First-principles data

Formula  Space group  Case  Method  Remark  Result  measured
C₅H₈Cl₈Ta₂O₅  P2₁/c, #14  -  rVV10  -  formation energy -1.07 eV/atom  -
Ti₂Co₃Ga  R3̄m, #166  -  BEEF-vdW  -  DOS near E_F (about ±0.2 eV) 1.022 states/eV per atom  -
LiTaTe2  P63/mmc  -  WC  -  hole conductivity effective mass (directional harmonic mean) 0.892 m₀  -
V₅W₂  R3̄m, #166  -  WC  -  calculated band gap 0.00 eV  -
Ta₂Mo₄C₃  Cm, #8  -  PBEsol  -  atomic volume 12.7 Å³/atom  -
Cu₃AgPb₂S₄Se₂  P1, #1  -  r2SCAN  -  atomic volume 23.2 Å³/atom  -
ordered WNi₃Si₀.₅Ge₁.₅  I4mm, #107  -  r2SCAN  -  calculated density 10.84 g/cc; average nearest-neighbor distance 2.451 Å; a 3.992 Å; c lattice constant 18.56 Å; mean distance between the Ni site and its first-shell neighbors 2.653 Å  -
YPd  Cmcm, #63  -  PBEsol  -  B_0 92 GPa  -
Pd₃InSn₂  P6̄m2, #187  3 GPa  r2SCAN  -  atomic volume 20.0 Å³/atom  -
ordered CdSe₀.₅Te₀.₅  P3m1, #156  under biaxial strain of +2% in the (112̄0) plane  PBEsol  -  atomic volume 31.5 Å³/atom  -
CuAlTiSe4  I-4  -  SevenNet-l3i5+D3(BJ) (machine-learned potential)  without LO-TO splitting  highest-frequency Γ mode without LO–TO splitting 356 cm^-1  -
B2 TiRu  Pm-3m  -  LDA  -  DOS near E_F (about ±0.2 eV) 0.270 states/eV per atom; average Fermi velocity 7.064 10⁵ m/s; G_VRH 117.7 GPa; polycrystalline Young's modulus (Hill) 305.1 GPa; elastic constant C11 471.5 GPa; elastic constant C12 138.4 GPa  -
copper(I) hydride (CuH)  P6₃mc, #186  under biaxial strain of -2.4% in the (0001) plane  SevenNet-l3i5+D3(BJ) (machine-learned potential)  -  atomic volume 7.6 Å³/atom  unstrained CuH (P63mc): volume = 8.36 Å³/atom (diffraction)
BaIn2O4  P21/m  -1.6% biaxial strain in the (100) plane  r2SCAN  -  longest center-to-vertex distance in the In coordination polyhedron 2.260 Å; strain component in the direction normal to (100) 1.074 %  -
Hf₅Bi₄  I4/m, #87  -  PBEsol  -  calculated band gap 0.00 eV  -
CdHg2ZnTe4  I-4  -1.6% biaxial strain in the (001) plane  SevenNet-l3i5 (machine-learned potential)  -  ΔE vs. the undeformed cell 2.002 meV per atom; average in-plane stress (tensile positive) -0.579 GPa  -
NaAgBaFeV2O8  P3m1  -  r2SCAN  -  a 5.495 Å; c lattice constant 6.922 Å; calculated density 5.081 g/cc; average nearest-neighbor distance 1.893 Å  -
Ta₄FeP  P4/mcc, #124  -  LDA  -  DOS near E_F (about ±0.4 eV) 0.847 states/eV per atom  -
TaMo3Se7Te  P3m1  -  r2SCAN+D3(BJ)  -  formation energy -0.74 eV/atom  -
wolframite-type manganese molybdate  -  under biaxial strain of -1.5% in the (001) plane  PBEsol+DMFT  -  largest long-lived d-shell local moment in the paramagnetic state 4.729 μ_B; maximum instantaneous local moment of a d shell 4.758 μ_B  -
YSiO  R3̄m, #166  -  PBE0-1/3  -  calculated band gap 2.26 eV  -
phosphorus (P)  Pm3̄m, #221  -  r2SCAN+D3(BJ)  -  DOS near E_F (about ±0.2 eV) 0.290 states/eV per atom; average Fermi velocity 16.57 10⁵ m/s  -
cubic perovskite AgNiF3  Pm-3m  -  PBEsol  -  calculated band gap 0.40 eV  -
ordered Hf₀.₅Zr₀.₅TiCrRu  P4̄m2, #115  -  rVV10  -  DOS near E_F (about ±0.2 eV) 1.032 states/eV per atom; spin polarisation near the Fermi level -54.57 %; largest single-site spin moment (m_max) 1.426 μ_B  -